DFT results

[PBEsol] MgTiCuZn [F-43m]: average DOS within approximately ±0.2 eV of the Fermi level = 0.515 states/eV per atom, average vF = 4.372 10⁵ m/s, G_VRH = 56.44 GPa, Hill-averaged Young's modulus = 143.2 GPa, elastic stiffness coefficient c11 = 141.1 GPa, elastic stiffness coefficient c12 = 84.25 GPa
[v2-sregTM] La2CoNiSe6 [R-3]: average DOS within approximately ±0.2 eV of the Fermi level = 0.563 states/eV per atom
[LDA] L10 TiIr: average DOS within approximately ±0.2 eV of the Fermi level = 0.979 states/eV per atom, average vF = 4.437 10⁵ m/s
[r²SCAN] MgZr4Ag [P4/mmm]: average DOS within approximately ±0.2 eV of the Fermi level = 0.831 states/eV per atom, ħω_p (directional average) = 3.333 eV, ħω_p,ab = 3.223 eV, unscreened plasma frequency along c = 3.541 eV, direction-averaged ρλ = 18.49 10⁻¹⁶ Ω m², ρ0λ within the basal plane = 18.78 10⁻¹⁶ Ω m²
[PBEsol] Ti3NbCu2 [P4/mmm], on the lattice of Ti3NbPd2: average DOS within approximately ±0.2 eV of the Fermi level = 1.382 states/eV per atom, spin polarization near the Fermi level = 5.09 %, maximum spin magnetic moment on a single atom = 0.564 μB, ħω_p (directional average) = 4.188 eV, ħω_p,ab = 4.472 eV, unscreened plasma frequency along c = 3.552 eV
[PBEsol] AgSn2Te3 [Immm], +2% [010] uniaxial strain: average DOS within approximately ±0.2 eV of the Fermi level = 0.382 states/eV per atom, strain energy Es = 3.554 meV/atom, uniaxial stress (tension positive) = 1.936 GPa
[r²SCAN] Cu2TeS [Cmc21], cell parameters taken from Ag2TeS (remark: doubtful: a control may not isolate what it is meant to, or may not be quite as described): average DOS within approximately ±0.2 eV of the Fermi level = 0.106 states/eV per atom
[PBEsol] Y2Sc2Se3S [Pm], -1% equibiaxial strain in (001): average DOS within approximately ±0.2 eV of the Fermi level = 0.260 states/eV per atom, strain energy Es = 1.894 meV/atom, average of the two in-plane principal stresses (tension taken as positive) = -1.452 GPa
[AM05] Ti3Cu4 [I4/mmm]: average DOS within approximately ±0.2 eV of the Fermi level = 0.564 states/eV per atom, spin polarization near the Fermi level = 0.58 %, maximum spin magnetic moment on a single atom = 0.253 μB; vs expt.: ordered moment 0.17 μB (single crystal, for Ti, 5 K, single-crystal neutron diffraction)
[r2SCAN+SOC] Al7Sb [P-6m2]: average DOS within approximately ±0.2 eV of the Fermi level = 0.456 states/eV per atom
[HSE06] YPd2Al3 [P6/mmm]: average DOS within approximately ±0.2 eV of the Fermi level = 0.369 states/eV per atom
[r2SCAN+SOC] NiTe [Cmcm], cell parameters taken from PtTe: average DOS within approximately ±0.2 eV of the Fermi level = 0.788 states/eV per atom, average vF = 3.895 10⁵ m/s
[MS-B86bl] Y3GaSe2 [Immm]: average DOS within approximately ±0.2 eV of the Fermi level = 0.213 states/eV per atom
[mBEEF] Ba2Au2Sn [Immm], +3% (100) biaxial strain, out-of-plane dimension fixed: average DOS within approximately ±0.2 eV of the Fermi level = 0.308 states/eV per atom
[r²SCAN] Cu2Ni3Sn2 [R-3m]: average DOS within approximately ±0.2 eV of the Fermi level = 0.477 states/eV per atom
[HSE06] WMo2 [Cmcm]: average DOS within approximately ±0.2 eV of the Fermi level = 0.400 states/eV per atom